DFT results

Crystal  Symmetry  System  expt.  Theory  Remark  Result
elpasolite Cs2NaScBr6  Fm-3m  -  -  HSE06 hybrid DFT  -  calculated minimum direct energy gap 4.54 eV
RhHf₇O₁₆  P1  -  -  r2SCAN meta-GGA  the magnetic order is undecided  maximum atomic magnetic moment μ_max 0.53 Bohr magnetons; saturation magnetic polarisation J_s 0.04 T; energy advantage of parallel spin alignment over the best alternative arrangement 0.0 meV per magnetic atom
(130) WMo₂NiB₃ surface  Cmcm  -  -  RPBE  -  RPBE ΔE_ads(*H) -0.84 eV; RPBE ΔE_ads(*N) -1.65 eV; DFT-RPBE ΔΔE_ads(H − N) 0.808 eV
melilite-type K₂CoV₂O₇  -  -  -  r2SCAN+U  -  modulus of rigidity 19 GPa; Young's modulus E 49 GPa
AlHf₃N₂  P6₃/mmc  -  -  r2SCAN meta-GGA  -  r2SCAN full-QHA average linear CTE at room temperature 7.3 ppm/K; degree of cancellation of the positive thermal expansivity contribution by negative-γ phonon modes at room temperature (r2SCAN meta-GGA) 0.00 %
Ag₃In₂  P-3m1  -  -  r2SCAN meta-GGA  -  volume per atom 21.5 Å³ per atom
(001) Mg₂MnNb₂O₈ surface  C2/c  -  -  r2SCAN+U  -  surface energy σ 1.14 J m-2
C54 titanium disilicide  -  indium dissolved at low concentration  -  r2SCAN meta-GGA  -  heat of solution of indium on the silicon sublattice 1.76 eV; ΔH_sol(In on Si site) at saturation 1.76 eV; relaxation volume of In on the Si site 11.0 Å3; In–vacancy binding energy for In on the Si site 0.90 eV
AgFeMo₂O₈  P2/c  -  -  r2SCAN+rVV10  -  total magnetic moment per atom 0.00 Bohr magnetons per atom
(10-10) SrIn₂As₂ surface  P6₃/mmc  -  -  PET-MAD, on structures that it relaxed and DFT didn't  on (10−10), next to In  activation energy for dissociative chemisorption of H₂(g) (ML potential energies and geometries) 1.23 eV; H₂ dissociation TS energy from a machine-learning potential on structures it optimized 1.23 eV; E_ads(dissociated H₂, adjacent fragments, MLIP//MLIP) 0.34 eV
SrAgAs  P6₃/mmc  -  volume = 24.55 Å³/atom (diffraction)  r2SCAN meta-GGA  -  volume per atom 24.9 Å³ per atom
(10-10) LaCo₃Ga₂ surface  P6/mmm  -  -  r2SCAN meta-GGA  -  surface energy σ 1.47 J m-2
(10-2) CsAsSe₂ surface  P2₁/c  -  -  r2SCAN+rVV10  -  surface energy σ 0.28 J m-2
(101) In₃SbS₆ surface  P2₁/m  a different cut  -  r2SCAN+rVV10  -  surface energy σ 0.30 J m-2
osmium monoboride (OsB)  P-6m2  (10-10) face  -  RPBE  -  RPBE ΔE_ads(*N) -0.68 eV
Mg3AgAu6  P21/m  -  -  r2SCAN meta-GGA  -  volume per atom 17.4 Å³ per atom
pseudobrookite Ga₂TiO₅  -  -  -  HSE06 hybrid DFT  -  volume per atom 11.1 Å³ per atom
(10-10) AcMg₆Zn₄ surface  P-6m2  -  -  r2SCAN meta-GGA  -  r2SCAN molecular adsorption energy of CH₄ -0.16 eV
calcium tellurate (CaTeO₄)  Pbcn  -  -  r2SCAN meta-GGA  -  static ε_r 9.0
Ba4PtO6  R-3c  (01-12) surface  -  r2SCAN meta-GGA  -  surface energy σ 0.90 J m-2
Pr₂CrN₃  Immm  -  -  r2SCAN+rVV10  4f moments left out  total magnetic moment per atom 0.00 Bohr magnetons per atom
Mn2Fe3Ga3  Pmmm  -  -  r2SCAN meta-GGA  -  total magnetic moment per atom 0.00 Bohr magnetons per atom
Gd2Ti2O7  Fd-3m  (111) surface  -  r2SCAN meta-GGA  may be polar  surface energy σ 1.38 J m-2
Sc₂Ti₄O₉  P-3c1  -  -  r2SCAN meta-GGA  -  heat of formation -3.34 eV atom⁻¹